| Formula | Symmetry | Case | Theory | Remark | Result | expt. |
|---|---|---|---|---|---|---|
| wurtzite mercury selenide(10-10) | - | 7.5 Å thick | DFT-PBEsol | - | electron affinity 4.75 eV | - |
| NiAs-type chromium monotelluride(11-20) | - | 4.0 Å thick | DFT-PBE | doubtful: it includes the strain energy of another functional's geometry | surface energy 0.22 J/m² | - |
| Ta2PdSe6 | C2/m | 2D form, 2 layers thick | optB88-vdW | - | density of states within about 0.2 eV of the Fermi level 0.134 states/eV per atom | - |
| WMoSe4 | C2/m | - | PBE+D3(BJ) | - | calculated smallest direct gap 1.210 eV | WMoSe4 (alloy, P63/mmc): smallest direct gap 1.56 eV (optical absorption at room temperature) |
| TaW2Si6 | Fmmm | (001) surface, 6.9 Å film | PET-OMat-S (machine-learned potential) | - | surface energy 1.99 J/m² | - |
| potassium tetrafluorogallate(100) | I-4m2 | 7.4 Å thick | DFT-HSE06 | - | ionization potential 10.27 eV | - |
| ordered Zr0.5Ti0.5Si2 | F222 | - | DFT (LDA) | - | density of states within about 0.4 eV of the Fermi level 0.357 states/eV per atom | - |
| Pd2SiGe | Pmc21 | (010) surface, 6.2 Å film | DFT (LDA) | doubtful: it includes the strain energy of another functional's geometry | surface energy 1.91 J/m² | - |
| WMoTe4 | - | sheet | DFT-PBEsol | - | ionization potential 4.84 eV | - |
| zinc-blende hafnium carbide(110) | - | 14.3 Å thick | revTPSS | - | electron affinity 2.86 eV | - |
| Ge4SSe3 | Pm | neutral Se-on-Ge antisite (site 3 of 4), 32-atom cell | DFT (LDA) | - | calculated widest gap near the Fermi level 0.530 eV; calculated gap between filled and empty levels 0.530 eV | GeS0.25Se0.75 (alloy, Pnma): band gap 1.27 eV (nanostructure, diffuse reflectance) |
| Zr2GeSiO8 | I-4 | - | DFT-PBEsol | - | volume 10.1 Å³ per atom | - |